First-principles data

LDA gives Co5 Fe7 Ni2 in P2/m (ε_biax = -1% in the (001) plane) a density of states within about 0.4 eV of the Fermi level of 0.967 states/eV per atom, a spin polarisation near the Fermi level of -70.04 % and a largest spin moment on one atom of 2.820 μB.

MACE-MPA-0 (machine-learned potential) predicts that Au4 Cr1 in I4/m (+1% [100] uniaxial strain) has a volume of 18 Å³/atom.

EAM (force field) gives B2 NiAl in Pm-3m (-1% [111] uniaxial strain) (remark: without LO-TO splitting) a highest zone-center phonon of 287 cm-1.

PBE predicts that Ag5 Zn8 in I-43m (remark: doubtful) has a density of states within about 0.4 eV of the Fermi level of 0.191 states/eV per atom.

PBEsol predicts that Ba2 Fe1 Mo1 O6 in P4/mmm (67% unlike-species pairs, P4/mmm ordering) has a magnetic moment of 0.3 μB/atom. As measured, Ba2 Fe1 Mo1 O6 (Fm-3m) has a saturation moment per atom of 0.372 μB (polycrystal, 10 K, SQUID magnetometry).

PET-OMat-S (machine-learned potential) predicts that Ti2Si4C5 in R-3m (remark: doubtful: it includes the strain energy of another functional's geometry) has a formation energy of -0.2 eV/atom.

PBE gives Bi1 Cr2 O6 P1 in R3 (remark: not the ground state) a volume of 13 Å³/atom.

PBE gives Al2 Ca1 Ge2 in P-3m1 (under uniaxial strain of +1.6% in the [0001] direction, other dimensions fixed) a density of states within about 0.2 eV of the Fermi level of 0.103 states/eV per atom, an energy relative to the unstrained cell of 1.411 meV/atom and a uniaxial stress, positive in tension of 1.417 GPa.

LDA gives 6H-ZnS (initial structure: P63mc, variant 1) a shear modulus (Hill average) of 35.20 GPa, a Young's modulus (Hill average) of 92.82 GPa, an elastic constant C11 of 135.8 GPa, an elastic constant C12 of 66.27 GPa and an elastic constant C13 of 52.91 GPa. Experimentally, ZnS (phase not stated) has a Young's modulus of 74 GPa (standard grade). Experimentally, ZnS (sphalerite, F-43m) has a shear modulus of 32.3 GPa (isotropic polycrystal average).

PBE predicts that K1 O4 Sr1 V1 in Pnma (remark: doubtful) has an electron effective mass of 5.93 m_e.

MACE-MPA-0 (machine-learned potential) predicts that Sr3Ti2SnO9 in P-3m1 has a volume of 13 Å³/atom.

PBEsol gives Co1 Fe3 Ni5 Pt3 in Pmm2 (ε_biax = +3% in the (001) plane) a density of states within about 0.4 eV of the Fermi level of 0.922 states/eV per atom, a spin polarisation near the Fermi level of -53.93 %, a largest spin moment on one atom of 2.969 μB, an energy relative to the unstrained cell of 18.56 meV/atom and a mean in-plane stress, positive in tension of 7.620 GPa.

PBE0 gives Ge4 S1 Se3 in Pm a calculated smallest direct gap of 2.263 eV.

MACE-MPA-0 (machine-learned potential) gives C2 Sc1 Tl1 Zn1 in P-4m2 a lowest optical phonon at the zone centre (negative if imaginary) of -58.82 cm⁻¹.

PBE predicts that C1 Ga1 Mg3 in Pm-3m has a formation energy of 0.1 eV/atom.

PBE+D3(BJ) predicts that SnSSe in P63mc has a density of states within about 0.2 eV of the Fermi level of 0.387 states/eV per atom.

PBE predicts that B19 TiPt in Pmma has a density of states within about 0.2 eV of the Fermi level of 0.976 states/eV per atom and a mean Fermi velocity of 3.438 10⁵ m/s.

PET-OMAD-S (machine-learned potential) gives Cd2Sb2O7 in Fd-3m a volume of 13 Å³/atom.

EAM (force field) gives Mo5 W3 in C2 (ε_biax = -1.2% in the (001) plane) a volume of 16 Å³/atom.

LDA predicts that Cu1 In1 S2 in P6_3/mmc has a calculated smallest direct gap of 0.882 eV. Measurements on Cu1 In1 S2 (I-42d) find a band gap of 1.5 eV (optical absorption and thermoreflectance).

PBEsol gives As3 Cs1 Hg1 O6 in R3 (ε_biax = +1% in the (0001) plane) a volume of 20 Å³/atom.

r²SCAN predicts that Al5 Co2 Pt3 in Cmmm has a calculated band gap of 0.0 eV.

PBE predicts that Al2 Te3 in R3 (shear strain of +1.5% between the [1-100] and [0001] directions) has an electron effective mass of 0.16 m_e.

PET-MAD-S 1.6 (machine-learned potential) gives C2 Cr1 Ti1 in R-3m (ε_biax = -1.6% in the (0001) plane) a volume of 9 Å³/atom.